Simulation summary

- Fe2Ga (Cmmm), at 12 GPa: WC magnetic moment 0.00 μB/atom
- TaNbP2 (R-3m), on the lattice of TaNbAs2: r²SCAN density of states within about 0.2 eV of the Fermi level 0.856 states/eV per atom
- SiNb2N3 (P-3m1, No. 164), (0001)-plane biaxial strain: -3.6%, cell clamped out of plane: PBEsol density of states within about 0.4 eV of the Fermi level 0.287 states/eV per atom
- GeSb2Se4, 2D sheet: HSE06 (remark: doubtful) electron affinity 4.61 eV
- ScBN2 (P3m1, No. 156): PBE (remark: doubtful) electron effective mass 0.94 m_e
- cubic PbHfO3 (Pm-3m): LDA computed band gap 2.40 eV [expt.: PbHfO3 (perovskite, Pbam): band gap 3.4 eV (optical measurement)]
- HfZr4N5 (Immm), at 4 GPa: PBE lattice constant a 3.225 Å, lattice constant b 4.564 Å, lattice constant c 16.17 Å, density 8.560 g/cm³, mean distance to the nearest neighbour 2.272 Å, mean distance from the Zr site to its 6 nearest neighbours 2.289 Å
- MnSe (Pmc2_1, No. 26), -3% [100] uniaxial strain: LDA lattice constant a 3.829 Å, lattice constant b 6.691 Å, lattice constant c 6.662 Å, density 5.211 g/cm³, mean distance to the nearest neighbour 2.393 Å, shortest distance from Se to its first shell of neighbours 2.393 Å [expt.: unstrained MnSe (cubic, Fm-3m): density 5.35 g/cm³]